According to r2SCAN+rVV10, RbMgHF2 [P4/mmm] has a volume per atom of 13.3 Å3/atom.
According to r2SCAN+rVV10, trigonal SbAsTe$_2$I$_2$ [P3m1, trigonal] has a volume per atom of 34.0 Å3/atom.
According to r2SCAN, orthorhombic Zr$_3$AlC [Cmcm, orthorhombic] has a volume per atom of 18.2 Å3/atom.
At the r2SCAN level, Ti3AlN [Pm-3m] shows a volume per atom of 13.9 Å3/atom.
According to r2SCAN+D4, orthorhombic NbSF$_3$ [Imm2, orthorhombic] has a volume per atom of 20.3 Å3/atom.
According to r2SCAN+rVV10, monoclinic CrSeS [C2/m, monoclinic] has a volume per atom of 19.0 Å3/atom.
At the PBEsol level, rhombohedral K$_2$Pd$_3$O$_4$ [R$\bar{3}$m, rhombohedral] shows a volume per atom of 17.6 Å3/atom.
At the r2SCAN level, CsCl-type rhodium silicide shows a volume per atom of 12.9 Å3/atom. In the lab, RhSi (P21/c) shows a volume of 13.04 Å³/atom (diffraction).
According to PBE, orthorhombic Nb$_2$BC [Cmcm, orthorhombic] has a volume per atom of 11.6 Å3/atom.
At the r2SCAN level, monoclinic Ac$_2$MgSnO$_6$ [P2$_1$/c, monoclinic] shows a volume per atom of 13.5 Å3/atom.
At the r2SCAN level, hexagonal CaYbIn$_4$ [P$\bar{6}$m2, hexagonal] shows a volume per atom of 26.6 Å3/atom.
At the r2SCAN level, trigonal ordered Mg$_{2.5}$Cd$_{0.5}$TeO$_6$ [P3$_1$, trigonal] shows a volume per atom of 11.5 Å3/atom.